## Al2Au7Cu3 [P-1]
r2SCAN results
Cu 3d electron count per atom (filled states): 9.8
barycentre of the filled part of the Cu 3d band referenced to the Fermi energy: -2.67 eV
Au 5d electron count per atom (filled states): 9.7
barycentre of the filled part of the Au 5d band referenced to the Fermi energy: -4.99 eV
Al 3p electron count per atom (filled states): 2.5
barycentre of the filled part of the Al 3p band referenced to the Fermi energy: -4.40 eV

## TlPb2NpBr8 [P2/m]
r2SCAN+U results
average volume per atom: 38 Å³ per atom

## Al4Ba2CuPd [Amm2]
r2SCAN results
unscreened Drude ħω_p: 3.75 eV
lowest bare plasma energy over all polarisations: 2.87 eV
lowest-energy plasmon: 10.87 eV
quasi-static Q_LSPR (−ε_1/ε_2) at 633 nm: 0.08
fraction of incident sunlight absorbed by an opaque specimen: 45 %
daylight transmittance of a 10 nm film: 38 %

## SiH2 [P21/m]
HSE06 results
calculated minimum vertical gap between the valence and conduction bands: 4.51 eV
calculated band gap with SOC: 4.40 eV

## Br6GaK2Sb [R3]
r2SCAN+rVV10 shifted to the HSE06 gap results
calculated absorption onset energy minus bandgap: 0.04 eV
direct absorption edge (α = 10 μm⁻¹): 2.17 eV
optical absorption coefficient for vertical transitions at a wavelength of 589 nm: 8.9 per μm
photovoltaic efficiency limit of a 0.5 μm film from direct optical transitions: 31.8 %

## O5PV [P4/nmm]
r2SCAN+rVV10 results
heat of formation: -2.5 eV/atom
observed: O5PV (phase not stated): formation enthalpy = -1658.5 kJ/mol, or -2.4556 eV/atom (298 K)

## CSbTi4 [C2/c]
r2SCAN results
closest Ti–C contact distance: 2.05 angstrom
closest Ti–Sb contact distance: 2.83 angstrom

## Ir2VZn2 [Cmmm]
r2SCAN results
mean V spin moment together with the spin it induces in its surroundings: 0.62 μB

## LiMn3Se2S4 [P-3m1]
r2SCAN+rVV10 results
unscreened Drude ħω_p: 2.34 eV
lowest bare plasma energy over all polarisations: 1.76 eV
lowest-energy plasmon: 20.50 eV
fraction of incident sunlight absorbed by an opaque specimen: 59 %
daylight transmittance of a 10 nm film: 37 %
hyperbolic bandwidth: 0.00 eV

## AgAlBr2Cl2 [P1]
r2SCAN+rVV10 results
average volume per atom: 29 Å³ per atom

## Pb2P2S6 [P21/c]
r2SCAN results
ΔE(VB1–VB2): 0.00 eV

## NiNpMoO6 [P-31c]
r2SCAN+U results
calculated band gap E_g: 0.8 eV

## KTaO3 [Pm-3m]
r2SCAN results
elastic tensor component C11: 462 GPa
elastic tensor component C12: 82.8 GPa
elastic tensor component C44: 108 GPa
observed: C11 = 431 GPa (cubic, single crystal, 298 K), C12 = 102.7 GPa (cubic perovskite, single crystal, Brillouin scattering), C44 = 107.1 GPa

## ordered ScZrSb0.5As0.5 [I4mm]
r2SCAN results
small-sphere absorption in water over the 400–700 nm range: 18 μm²/μm³
small-sphere absorption in water over the 700–1350 nm range: 6.4 μm²/μm³

## LiRh2Si2 [P4/mbm]
r2SCAN results
⟨V_Bader⟩(Li): 3.5 Å3
⟨V_Bader⟩(Rh): 19.4 Å3
⟨V_Bader⟩(Si): 12.3 Å3

## LaMg2ZnP3 [P63/mmc]
r2SCAN results
Pugh's ductility index (B/G): 1.73
longitudinal speed of sound: 5.78 km s⁻¹
shear wave velocity: 3.30 km s⁻¹
mean sound velocity v_m: 3.67 km s⁻¹
Debye temperature: 385 K
κ_min: 0.86 W/(m·K)